[DFT (r2SCAN)] Co3Sn2 (R-3m), +4.5% biaxial strain in the (0001) plane: net magnetic moment = 0.9 μB/atom
[PET-MAD-S 1.6 (machine-learned potential)] W3MoO12 (P4mm): volume = 14 Å³/atom
[revTPSS] beta-Ge3N4 (P63/m), starting from the P63 structure (remark: doubtful: it includes the strain energy of another functional's geometry): energy relative to the P63/m structure = 0.03 meV/atom
[PET-MAD-S 1.6 (machine-learned potential)] tetragonal Al8 Co2 Fe1 Ir1 (P4/mmm), P = 4 GPa: volume = 15 Å³/atom
[HSE03] Sc4InN5 (Immm): calculated smallest direct gap = 1.711 eV
[DFT (PBE)] In2GaAlN4 (P3m1), P3m1 order with 10% unlike pairs: density = 5.841 g/cm³, mean distance to the nearest neighbour = 2.009 Å, lattice constant a = 3.372 Å, lattice constant c = 22.07 Å
[CHGNet 0.3.0 (machine-learned potential)] pyrochlore Ca2Ta2O7, (111) biaxial strain, ε = -0.75%: energy relative to the unstrained cell = 1.318 meV/atom, mean in-plane stress, positive in tension = -2.134 GPa
[hybrid DFT (HSE06)] cubic KCdF3 (Pm-3m): calculated band gap = 5.1 eV
[PET-OMAD-S (machine-learned potential)] trigonal Al1 Ga3 N3 Sb1 (P3m1): lowest optical phonon at the zone centre (negative if imaginary) = 25.39 cm⁻¹
[DFT (PBE)] hexagonal Ge1 O4 Si1 (P63), (0001) biaxial strain, ε = -1%: lattice constant a = 5.085 Å, lattice constant c = 8.971 Å, density = 2.723 g/cm³, mean distance to the nearest neighbour = 1.644 Å, shortest distance from O to its first shell of neighbours = 1.614 Å, longest distance from O to its first shell of neighbours = 1.749 Å
[vdW-DF-cx] hexagonal As1 Au1 Ca1 (P63/mmc), (10-10) biaxial strain, ε = -1%: lowest optical phonon at the zone centre (negative if imaginary) = -50.31 cm⁻¹
[HSE06@PBE] tetragonal K1 La1 Mg2 O4 (P4/mmm): calculated smallest direct gap = 2.745 eV
[HSE06@PBE] AlPO4 (P63mc), -1.2% biaxial strain in the (0001) plane: calculated band gap = 7.1 eV; vs expt.: unstrained AlPO4 (phase not stated): optical gap = 8.1 eV
[GFN1-xTB (tight binding)] orthorhombic Al2 As2 Ga2 P1 Sb1 (Aem2), (010) biaxial strain, ε = -4.5%: volume = 22 Å³/atom
[SevenNet-l3i5 (machine-learned potential)] orthorhombic Nb1 Ta1 (Cmmm), +0.75% [010]/[001] shear strain: energy relative to the unstrained cell = 0.114 meV/atom, shear stress = 0.258 GPa
[SevenNet-0 (machine-learned potential)] hexagonal Mo2 N3 V1 (P-6m2): elastic constant C44 = 60.29 GPa, Poisson's ratio (Hill average) = 0.355, longitudinal speed of sound in a polycrystal = 7.332 km/s, transverse speed of sound in a polycrystal = 3.478 km/s, elastic Debye temperature = 544.9 K
[vdW-DF-cx] 2H-SiC (P63mc), started as wurtzite: longitudinal speed of sound in a polycrystal = 12.21 km/s, transverse speed of sound in a polycrystal = 7.709 km/s, elastic Debye temperature = 1151 K; vs expt.: SiC (3C, F-43m): Debye temperature = 1200 K (300 K); SiC (phase not stated): longitudinal speed of sound = 11.94 km/s (typical polycrystalline ceramic, density 3.16 g/cm3), transverse speed of sound = 7.43 km/s (ultrasonic)
[DFT (PBE)] monoclinic Pb2 S5 Te1 (C2/c): hole mass (harmonic mean over directions) = 0.431 m_e
[DFT (PBEsol)] hexagonal Co1 Pd1 (P-6m2): volume = 13 Å³/atom
[revTPSS] Bi2 Te3, 2D sheet: calculated band gap = 1.1 eV
[DFT (PBE)] rhombohedral Ir1 Ru1 Si4 (R-3m) (remark: doubtful): density of states within about 0.2 eV of the Fermi level = 0.551 states/eV per atom
[DFT (PBE)] SnSiO4 (C2/c) (remark: doubtful: it includes the strain energy of another functional's geometry): formation energy = -1.9 eV/atom
[PBE0+D3(BJ)] orthorhombic O5 Ta1 V1 (Pmn21), (010) biaxial strain, ε = -0.8%: calculated smallest direct gap = 4.213 eV
[DFT (PBE)] tetragonal Al2 Ir1 Rh1 (P4/mmm), in the RhCoAl2 lattice (remark: without LO-TO splitting): highest zone-center phonon frequency = 464 cm-1
[DFT (PBEsol)] tetragonal B1 La1 N1 Ni1 (P4/nmm), (110) biaxial strain, ε = +0.8%: volume = 13 Å³/atom; vs expt.: unstrained B1 La1 N1 Ni1 (P4/nmm): volume = 13.29 Å³/atom (diffraction)
[DFT (PBEsol)] tetragonal K1 O6 Sc1 Sn2 (P4/mmm): formation energy = -1.9 eV/atom
[DFT (PBEsol)] cubic Ba1 Hf1 O6 Sr1 Ti1 (F-43m), biaxially strained by -2.25% in the (001) plane, cell otherwise fixed: energy relative to the unstrained cell = 20.31 meV/atom, mean in-plane stress, positive in tension = -11.37 GPa
[DFT (r2SCAN)] monoclinic Hf1 S4 Tl2 Zn1 (C2/m): calculated smallest direct gap = 1.606 eV
[PBE+U] monoclinic F10 Mg2 Mn1 Sr2 (C2/m): net magnetic moment = 0.0 μB/atom
[DFT (PBE)] orthorhombic BaPbO3, -0.5% uniaxial deformation along [100] (remark: doubtful: the gap is so narrow that the bands may be inverted): hole mass (harmonic mean over directions) = 1.713 m_e
[DFT (PBE)] 3C-Ag: bulk modulus = 91 GPa; vs expt.: bulk modulus = 100 GPa (approximate value)
[DFT (PBEsol)] ε-Ag3Sn (Pmmn), (001) biaxial strain, ε = -2.4% (remark: doubtful): energy relative to the unstrained cell = 8.151 meV/atom